DFT results

In experiments on YTiO3 (Pnma), the volume is 11.47 Å³/atom (127 K, diffraction). At the DFT (PBEsol) level, GdFeO3-type YTiO3 shows an average volume per atom of 11.3 A^3/atom.
According to vdW-DF2, Ba3Sr2Ti5O15 (C2/m) has an average volume per atom of 13.3 A^3/atom.
When FePt (L1_0, P4/mmm) is measured, the Debye temperature is 340 K (correlated Debye model). At the MS2 level, fct FePt shows a longitudinal sound velocity of 4.81 km s⁻¹, a shear sound velocity of 2.53 km s⁻¹ and a Debye temp. of 350 K.
Measurements on Na2O (Fm-3m) find a cohesive energy of 210.3 kcal/mol (experimental atomization energy per formula unit). At the AFQMC level, antifluorite Na2O (r²SCAN-relaxed geometry) shows an atomisation energy per atom of 3.06 eV/atom.
Measurements on GdRh2 (Fd-3m) find a formation enthalpy of -196 kJ/mol (give or take 0.017, by direct synthesis calorimetry). According to revPBE+D3, C15 GdRh2 has an E_form of -0.73 eV/atom.
As measured, AgAuTe4 (P2/c) has a bulk modulus of 41.1 GPa (low-pressure monoclinic P2/c, single crystal, 300 K, high-pressure XRD). At the r2SCAN+D4 level, sylvanite (AgAuTe4) shows a bulk modulus of 34 GPa.
Experiment gives FeF2 (P42/mnm) a C11 of 121.1 GPa (298 K), a C12 of 98.72 GPa (1.5 K) and a C13 of 93.04 GPa (1.5 K). According to hybrid DFT (HSE06), rutile FeF2 (P42/mnm) has a shear modulus (isotropic average) of 35.1 GPa, an isotropic Young's modulus of 94.5 GPa, an isotropic transverse contraction ratio of 0.348, an elastic stiffness c11 of 123 GPa, an elastic stiffness c12 of 92.2 GPa and an elastic stiffness c13 of 85.7 GPa.
In the lab, Be2SiO4 (R-3) shows a C33 of 391 GPa and a C44 of 91.4 GPa. At the LAK level, Be2SiO4 (R-3) shows an elastic stiffness c33 of 405 GPa, an elastic stiffness c44 of 95.0 GPa and an elastic stiffness c66 of 99.1 GPa.
According to r2SCAN+D4, BiSbTeSe2 (R3m) has an E_form of -0.32 eV/atom.
As measured, Li2B4O7 (I41cd) has a C11 of 126.7 GPa (single crystal), a C12 of 1.5 GPa (tetragonal) and a C13 of 31.9 GPa. At the optB88-vdW level, Li2B4O7 (I41cd) shows a shear modulus (isotropic average) of 44.6 GPa, an isotropic Young's modulus of 99.0 GPa, an isotropic transverse contraction ratio of 0.109, an elastic stiffness c11 of 132 GPa, an elastic stiffness c12 of -3.1 GPa and an elastic stiffness c13 of 25.6 GPa.
At the PBE+D3 level, AuCd-type MoPt shows an E_form of -0.35 eV/atom.
Experiment gives EuTiO3 (Pm-3m) a volume of 11.91 Å³/atom (diffraction). At the RPBE level, EuTiO3 (Pm-3m) shows an average volume per atom of 12.4 A^3/atom.
At the hybrid DFT (HSE06) level, Li2TiGeO5 (P4/nmm) shows an E_form of -2.43 eV/atom.
At the r2SCAN+rVV10 level, CsOH (Cmc21) shows a length of lattice vector a of 4.281 Å, a lattice parameter b of 11.271 Å and a unit cell dimension c of 4.432 Å.
In experiments on SrSe (Fm-3m), the zone-centre TO phonon is 141 cm⁻¹. According to r2SCAN+D3, rock-salt SrSe (Fm-3m) (remark: without LO-TO splitting) has a top zone-centre optical mode of 140 cm-1.
According to vdW-DF-cx, Fe3Al2Si4 (Cmcm) has a magnetization M of 0.00 Bohr magnetons per atom.